Simulation summary

PBE gives antimonic oxide (Sb₂O₅) (C2/c, #15) a formation energy of -1.18 eV/atom. In the lab, it shows a formation enthalpy of -971.9 kJ/mol (298 K).
revPBE predicts that lithium zinc orthophosphate (LiZnPO₄) (Cc, #9) has a formation energy of -2.02 eV/atom.
r2SCAN+D3 gives cubic perovskite potassium trifluoromanganate (Pm-3m, #221) (remark: in its own antiferromagnetic order) a net magnetic moment of 0.00 μB/atom.
RPBE gives tetrachlorotitanium (TiCl₄) (P2₁/c, #14) (remark: it relaxed far from the starting structure) a volume of 50.3 Å³/atom. In the lab, it shows a volume of 29.62 Å³/atom (150 K, diffraction).
G₀W₀@r2SCAN predicts that Ba₃InS₄Cl (I4/mcm, #140) (geometry optimized at the r²SCAN+rVV10 level) has a computed band gap of 4.55 eV.
MS2 predicts that kesterite CZGeS has a lattice constant a of 5.301 Å and a lattice constant c of 10.520 Å. In the lab, it shows a = 5.342, c = 10.51 Å (X-ray diffraction).
r2SCAN gives bcc elemental iron (Im-3m, #229) an isotropic shear modulus of 66.5 GPa, an isotropic Young's modulus of 177 GPa, an isotropic Poisson's ratio of 0.333, an elastic constant C11 of 226 GPa, an elastic constant C12 of 153 GPa and an elastic constant C13 of 153 GPa. Measurements on it find a shear modulus of 81.6 GPa (bcc), a Young's modulus of 206 GPa (ferrite), a Poisson's ratio of 0.29 (Armco iron), a C11 of 242 GPa (bcc α) and a C12 of 135.44 GPa (α, single crystal, 300 K, adiabatic).
SCAN predicts that CaB4O7 (P21/c) has a formation energy of -2.83 eV/atom. When it is measured, the formation enthalpy is -798.8 kcal/mol, or -2.887 eV/atom (single crystal, 298 K).
HSE06 predicts that orthorhombic plumbous bromide has a computed least direct gap of 3.80 eV. Experimentally, it has a band gap of 4.1 eV (8 K, two-photon excitation spectroscopy).
rev-vdW-DF2 gives cubic strontium difluoride (Fm-3m, #225) a lattice constant a of 5.808 Å. Measurements on it find a = 5.8 Å (300 K).
B3LYP predicts that CdO (Fm-3m) has a highest phonon at Γ with LO-TO splitting of 451 cm⁻¹ and a LO phonon at Γ of 451 cm⁻¹. Experiment gives it a zone-centre LO phonon of 527 cm⁻¹ (cubic).
optB88-vdW predicts that alpha-aluminum trihydride has a lattice constant a of 4.461 Å and a lattice constant c of 11.818 Å. When AlH3 (R-3c) is measured, a = 4.449, c = 11.804 Å (powder).
MACE-MPA-0 (a learned potential that was trained on PBE), at its own relaxed structure and not DFT's gives MnP-type platinum monogermanide a volume of 16.8 Å³/atom. In experiments on it, the volume is 16.08 Å³/atom (diffraction).
PBE predicts that Ba₂BiFeS₅ (Pnma, #62) has a lattice constant a of 12.216 Å, a lattice constant b of 8.896 Å and a lattice constant c of 9.044 Å. As measured, Ba2BiFeS5 (Pnma) has a = 12.121, b = 8.913, c = 8.837 Å (293 K, diffraction, on the paper's own axes).
BLYP gives full-Heusler Co₂FeSi a spin moment of Co of 1.37 μB and a spin moment of Fe of 2.79 μB. In the lab, it shows an ordered moment of 1.2 μB (L2_1 full Heusler, for Co, 300 K, XMCD at L2) and an ordered moment of 2.6 μB (L2_1 full Heusler, for Fe, 300 K, XMCD at L2).
PBE predicts that cubic dithallium dicadmium sulfate has a formation energy of -1.32 eV/atom.